DFT results

Task: estimate the GLLB-SC result for Ga3AlO6 (space group R3) (+1.5% uniaxial strain along [0001], other dimensions held).
Answer: calculated min. direct gap 5.648 eV
Experimentally, Al0.5Ga1.5O3 (alloy, monoclinic beta, C2/m) has a band gap of 5.15 eV (film, XPS energy loss onset).